Simulation summary

According to HSE06, a (100) film of Al5Ni2Ti (about 8 Å thick (on the ordered crystal's own axes)) has a computed bandgap of 0.00 eV.
At the PBEsol level, the (010) surface of Mn2Ag2AlS6 [C2/m] (5.1 Å film) shows an E_vac − E_F of 5.31 eV.
At the LDA level, Al4Cu2Ni3Pt [#156] shows an electronic density of states near the Fermi level (within about 0.2 eV) of 0.507 states/eV per atom.
According to r2SCAN+SOC, the (100) surface of Ta2VRu5 [Pbam] (13.3 Å film) has an E_vac − E_F of 4.08 eV.
At the BEEF-vdW level, InSe2 [#12] shows an average volume per atom of 29.0 Å3/atom.
At the SevenNet-0 (machine-learned potential) level, GaPd2Sc2 [#71] (remark: without LO-TO splitting) shows a highest optical phonon frequency at Γ of 215 cm-1.
At the HSE06 level, a (0001) film of Cu2Sn3 (about 8 Å thick, with Au for the outermost Cu) shows a computed bandgap of 0.00 eV.
According to SevenNet-0 (machine-learned potential), LaSeO3F [P21/m] has a formation energy from the elements of -2.44 eV atom⁻¹.
At the MACE-MPA-0 (machine-learned potential) level, a (100)-oriented surface of Au4Pd3Y [#139] (8.1 Å film) shows a γ_surf of 1.08 J m⁻².
According to r2SCAN+D3(BJ)-ATM, a (010)-oriented surface of Ge2ScY [#26] (11.1 Å film) has a computed bandgap of 0.00 eV.
In the lab, LiGaS2 (Pna21) shows a volume of 19.90 Å³/atom (diffraction). According to WC, lithium thiogallate (LiGaS2) [#122] has an average volume per atom of 20.1 Å3/atom.
At the r2SCAN+D3(BJ) level, neutral interstitial sulfur in NbS2Se2Sn [#164] (24-atom cell, from the pure elements) shows a ΔE_f of 1.30 eV.
At the HSE06 level, a (010)-oriented surface of AuKSe [#63] (12.2 Å film) shows a conduction band minimum below the vacuum level of 2.14 eV.
According to PBEsol, a nitrogen substitutional on boron in BPd2 [#58] (1 in 8) has an electronic density of states near the Fermi level (within about 0.4 eV) of 0.270 states/eV per atom.
At the rev-vdW-DF2 level, a bismuth substitutional on niobium in cubic niobium carbide (1 in 16) shows an electronic density of states near the Fermi level (within about 0.4 eV) of 0.334 states/eV per atom.
According to HSE06, CaYLuO4 [Cmc21] has a computed bandgap of 4.72 eV.
According to vdW-DF-cx, a neutral indium vacancy (next to 12 Ag) in Ag10In3Sb2Sn [#6] (32-atom cell) (remark: doubtful: a label or description may not fit the structure that was computed) has an electronic density of states near the Fermi level (within about 0.4 eV) of 0.326 states/eV per atom.
According to PBEsol, Al substituting for In in Y2Sc3InN6 [P4mm] (1 in 4) has a substitution energy E_sub of -2.06 eV.
According to HSE06, a (010)-oriented surface of CoFeSi [#62] (5.6 Å film) has an electronic density of states near the Fermi level (within about 0.2 eV) of 0.216 states/eV per atom, a spin polarisation near the Fermi level of 8.75 % and a maximum site-projected spin moment of 3.158 Bohr magnetons.
At the r2SCAN level, a (010)-oriented surface of SSe2Y2 [#71] (8.4 Å film) shows a γ_surf of 0.49 J m⁻².
At the optB88-vdW level, a neutral tungsten vacancy in Se4TaW [#51] (24-atom cell) (remark: doubtful: the cells may differ in a second way, such as a distortion that only some of them made, so their differences needn't come from the stated change) shows an electronic density of states near the Fermi level (within about 0.4 eV) of 0.413 states/eV per atom.
According to MS1, a (110)-oriented surface of FeMnSnTa [#216] (12.9 Å film) (remark: doubtful: it includes the strain energy of another functional's geometry) has a γ_surf of 2.69 J m⁻².
According to r2SCAN, Rh substituting for Co in HfCo2B2 [I4/mmm] (25% Rh) has a unit cell dimension a of 3.514 Å, a unit cell dimension c of 8.512 Å, an average distance from the impurity site to the 4 nearest atoms of 2.161 Å and a change in cell volume per atom of 5.074 %.
According to HSE06, a (11-20)-oriented surface of As2In5Sb3 [#166] (6.1 Å film) has an electronic density of states near the Fermi level (within about 0.2 eV) of 0.418 states/eV per atom.